According to r²SCAN+rVV10, BiN3S4Cl4 (space group P-1) has a ∂Eg/∂p of -25.5 meV/GPa, a calculated ∂Eg/∂(ln V) of 0.37 eV, a calculated volume deformation potential of the minimum direct band gap of -0.03 eV and a bulk modulus (K) of 14.6 GPa.
At the r²SCAN level, Mo2RuSe4 (space group P-1) shows a ∂Eg/∂p of -34.9 meV/GPa, a calculated ∂Eg/∂(ln V) of 1.65 eV, a calculated volume deformation potential of the minimum direct band gap of 1.65 eV and a bulk modulus (K) of 47.3 GPa.
According to r²SCAN, orthorhombic TiBaO3 has a ∂Eg/∂p of -41.4 meV/GPa, a calculated ∂Eg/∂(ln V) of 4.61 eV, a calculated volume deformation potential of the minimum direct band gap of 8.90 eV and a bulk modulus (K) of 111 GPa. Measurements on it find a bulk modulus of 116 GPa (orthorhombic perovskite, 225 K, high-pressure neutron powder diffraction).
According to r²SCAN+rVV10, Sr6N2Te3 (space group I4/mmm) has a ∂Eg/∂p of -45.3 meV/GPa, a calculated ∂Eg/∂(ln V) of 1.86 eV, a calculated volume deformation potential of the minimum direct band gap of 1.86 eV and a bulk modulus (K) of 41.1 GPa.
According to r²SCAN+rVV10, C10H5Cl2NO2 (space group P-1) has a ∂Eg/∂p of -119 meV/GPa, a calculated ∂Eg/∂(ln V) of 1.51 eV, a calculated volume deformation potential of the minimum direct band gap of 1.51 eV and a bulk modulus (K) of 12.7 GPa.
According to r²SCAN, Cs3In3P4O16 (space group C2/c) has a ∂Eg/∂p of 84.5 meV/GPa, a calculated ∂Eg/∂(ln V) of -4.90 eV, a calculated volume deformation potential of the minimum direct band gap of -5.80 eV and a bulk modulus (K) of 58.0 GPa.
At the r²SCAN+rVV10 level, C2H8Co2O8P2 (space group P21/c) shows a ∂Eg/∂p of -19.9 meV/GPa, a calculated ∂Eg/∂(ln V) of 0.94 eV, a calculated volume deformation potential of the minimum direct band gap of 0.93 eV, a logarithmic derivative of the magnetic moment with respect to volume of 0.05 and a bulk modulus (K) of 47.1 GPa.
At the r²SCAN level, Na3OBr (space group Pm-3m) shows a ∂Eg/∂p of 95.1 meV/GPa, a calculated ∂Eg/∂(ln V) of -3.43 eV, a calculated volume deformation potential of the minimum direct band gap of -3.43 eV and a bulk modulus (K) of 36.1 GPa. In the lab, it shows a bulk modulus of 58.6 GPa (cubic).
At the r²SCAN level, RbLa9Ir4O24 (space group I4/m) shows a ∂Eg/∂p of -1.3 meV/GPa, a calculated ∂Eg/∂(ln V) of 0.16 eV, a calculated volume deformation potential of the minimum direct band gap of 0.04 eV, a logarithmic derivative of the magnetic moment with respect to volume of 0.13 and a bulk modulus (K) of 124 GPa.
At the r²SCAN+rVV10 level, AlAgP2Se6 (space group C2) shows a ∂Eg/∂p of -26.7 meV/GPa, a calculated ∂Eg/∂(ln V) of 0.69 eV, a calculated volume deformation potential of the minimum direct band gap of -0.86 eV and a bulk modulus (K) of 25.7 GPa.
At the r²SCAN level, ecandrewsite (TiZnO3) shows a ∂Eg/∂p of 2.2 meV/GPa, a calculated ∂Eg/∂(ln V) of -0.43 eV, a calculated volume deformation potential of the minimum direct band gap of -0.45 eV and a bulk modulus (K) of 191 GPa.
At the r²SCAN level, LaSeO4F (space group C2/m) shows a ∂Eg/∂p of 80.2 meV/GPa, a calculated ∂Eg/∂(ln V) of -4.40 eV, a calculated volume deformation potential of the minimum direct band gap of -4.40 eV and a bulk modulus (K) of 54.8 GPa.
According to r²SCAN, Sn3Sr2BaO9 (space group C2) has a ∂Eg/∂p of 70.9 meV/GPa, a calculated ∂Eg/∂(ln V) of -11.4 eV, a calculated volume deformation potential of the minimum direct band gap of -11.7 eV and a bulk modulus (K) of 160 GPa.
At the r²SCAN+rVV10 level, ZnInAlSe4 (space group I-4) shows a ∂Eg/∂p of 50.7 meV/GPa, a calculated ∂Eg/∂(ln V) of -2.12 eV, a calculated volume deformation potential of the minimum direct band gap of -2.12 eV and a bulk modulus (K) of 41.9 GPa.
According to r²SCAN+rVV10, H2SeO4 (space group P212121) has a ∂Eg/∂p of -15.1 meV/GPa, a calculated ∂Eg/∂(ln V) of 0.30 eV, a calculated volume deformation potential of the minimum direct band gap of 0.15 eV and a bulk modulus (K) of 19.7 GPa.
At the r²SCAN level, WSb2O6 (space group P-1) shows a ∂Eg/∂p of -76.9 meV/GPa, a calculated ∂Eg/∂(ln V) of 4.15 eV, a calculated volume deformation potential of the minimum direct band gap of 4.12 eV and a bulk modulus (K) of 54.0 GPa.
According to r²SCAN, BeLi2Cl4 (space group Pnma) has a ∂Eg/∂p of 163 meV/GPa, a calculated ∂Eg/∂(ln V) of -4.24 eV, a calculated volume deformation potential of the minimum direct band gap of -4.24 eV and a bulk modulus (K) of 26.0 GPa.
According to r²SCAN, SrCa5O6 (space group C2/m) has a ∂Eg/∂p of -2.6 meV/GPa, a calculated ∂Eg/∂(ln V) of 0.29 eV, a calculated volume deformation potential of the minimum direct band gap of 0.74 eV and a bulk modulus (K) of 112 GPa.
At the r²SCAN level, HfMgF6 (space group Fm-3m) shows a ∂Eg/∂p of 32.4 meV/GPa, a calculated ∂Eg/∂(ln V) of -2.69 eV, a calculated volume deformation potential of the minimum direct band gap of -2.69 eV and a bulk modulus (K) of 82.9 GPa.
At the r²SCAN level, YbH2 (space group Pnma) shows a ∂Eg/∂p of -4.7 meV/GPa, a calculated ∂Eg/∂(ln V) of 0.28 eV, a calculated volume deformation potential of the minimum direct band gap of 0.21 eV and a bulk modulus (K) of 59.7 GPa. In experiments on YbH2 (Pnma), the bulk modulus is 40.2 GPa (orthorhombic Pnma, Murnaghan equation of state, high-pressure XRD).
According to r²SCAN+U, K2BaMnV2O8 (space group P-3m1) has a ∂Eg/∂p of -60.5 meV/GPa, a calculated ∂Eg/∂(ln V) of 4.42 eV, a calculated volume deformation potential of the minimum direct band gap of 4.10 eV, a logarithmic derivative of the magnetic moment with respect to volume of -0.02 and a bulk modulus (K) of 73.1 GPa.
According to r²SCAN+rVV10, Sn2KI5 (space group I4/mcm) has a ∂Eg/∂p of -85.0 meV/GPa, a calculated ∂Eg/∂(ln V) of 1.19 eV, a calculated volume deformation potential of the minimum direct band gap of 2.87 eV and a bulk modulus (K) of 14.0 GPa.
According to r²SCAN, RuCdBa3O6 (space group R-3c) has a ∂Eg/∂p of -10.7 meV/GPa, a calculated ∂Eg/∂(ln V) of 1.11 eV, a calculated volume deformation potential of the minimum direct band gap of 0.99 eV, a logarithmic derivative of the magnetic moment with respect to volume of 0.09 and a bulk modulus (K) of 104 GPa.
According to r²SCAN, MnSiPO (space group Pmc21) has a ∂Eg/∂p of -18.4 meV/GPa, a calculated ∂Eg/∂(ln V) of 1.11 eV, a calculated volume deformation potential of the minimum direct band gap of 2.34 eV, a logarithmic derivative of the magnetic moment with respect to volume of 0.39 and a bulk modulus (K) of 60.4 GPa.
At the r²SCAN level, Yb2Na2B2TeO10 (space group P21/c) shows a ∂Eg/∂p of 9.2 meV/GPa, a calculated ∂Eg/∂(ln V) of -1.01 eV, a calculated volume deformation potential of the minimum direct band gap of -1.03 eV, a logarithmic derivative of the magnetic moment with respect to volume of -0.05 and a bulk modulus (K) of 110 GPa.
According to r²SCAN+rVV10, K5RbBr6 (space group C2/m) has a ∂Eg/∂p of 167 meV/GPa, a calculated ∂Eg/∂(ln V) of -2.88 eV, a calculated volume deformation potential of the minimum direct band gap of -2.88 eV and a bulk modulus (K) of 17.3 GPa.
According to r²SCAN+U, Mn2Sr4O7 (space group P21/c) has a ∂Eg/∂p of 13.2 meV/GPa, a calculated ∂Eg/∂(ln V) of -1.39 eV, a calculated volume deformation potential of the minimum direct band gap of -1.32 eV, a logarithmic derivative of the magnetic moment with respect to volume of 0.21 and a bulk modulus (K) of 105 GPa.
According to r²SCAN, triclinic NbBiO4 has a ∂Eg/∂p of -41.1 meV/GPa, a calculated ∂Eg/∂(ln V) of 3.52 eV, a calculated volume deformation potential of the minimum direct band gap of 3.43 eV and a bulk modulus (K) of 85.7 GPa.
According to r²SCAN, SnCa2O4 (space group Pbam) has a ∂Eg/∂p of 39.4 meV/GPa, a calculated ∂Eg/∂(ln V) of -5.19 eV, a calculated volume deformation potential of the minimum direct band gap of -5.16 eV and a bulk modulus (K) of 132 GPa. In the lab, SnCa2O4 (Pbam) shows a bulk modulus of 125 GPa (orthorhombic Pb2PtO4-type, 300 K, high-pressure synchrotron powder XRD).
According to r²SCAN+U+rVV10, α-VO(HPO4)·2H2O has a ∂Eg/∂p of -46.5 meV/GPa, a calculated ∂Eg/∂(ln V) of 1.63 eV, a calculated volume deformation potential of the minimum direct band gap of 1.63 eV, a logarithmic derivative of the magnetic moment with respect to volume of 0.15 and a bulk modulus (K) of 35.0 GPa.
According to r²SCAN+rVV10, C4H4O4 (space group Pc) has a ∂Eg/∂p of -115 meV/GPa, a calculated ∂Eg/∂(ln V) of 1.83 eV, a calculated volume deformation potential of the minimum direct band gap of 1.41 eV and a bulk modulus (K) of 16.0 GPa.
At the r²SCAN+rVV10 level, SnBr4·5H2O (space group C2/c) shows a ∂Eg/∂p of 35.4 meV/GPa, a calculated ∂Eg/∂(ln V) of -0.63 eV, a calculated volume deformation potential of the minimum direct band gap of -0.63 eV and a bulk modulus (K) of 17.7 GPa.